Calculated properties

| crystal | symmetry | theory | E_form [eV atom⁻¹] | observed |
|---|---|---|---|---|
| LiHCl2 | Pnnm | r2SCAN | -1.31 | - |
| Na2CdSnTe4 | I-42m, No. 121 | r²SCAN+rVV10 | -0.64 | - |
| Na2S2O7 | P-1, No. 2 | r2SCAN | -1.75 | formation enthalpy = -1938 kJ/mol (298 K) |
| BaZn2Sn2 | P4/nmm | r2SCAN | -0.47 | - |
| La2BeO4 | Pnma, No. 62 | r2SCAN | -3.46 | - |
| CdZnOF2 | R3m, No. 160 | rev-vdW-DF2 | -1.82 | - |
| TiH4As2O9 | I4 | r2SCAN | -1.54 | - |
| LiBO2 | Pna21, No. 33 | PBEsol | -2.47 | LiBO2 (P21/c): formation enthalpy = -1022 kJ/mol (at 298 K) |
| Tl2IBr | P63/mmc | r²SCAN+rVV10 | -0.81 | - |
| L10 TaIr | - | r2SCAN | -0.65 | - |
| BaMg2IrH8 | Pmmm | r2SCAN | -0.45 | - |
| Cs2Ca2Zn2Te7 | C2/m | r²SCAN+rVV10 | -1.07 | - |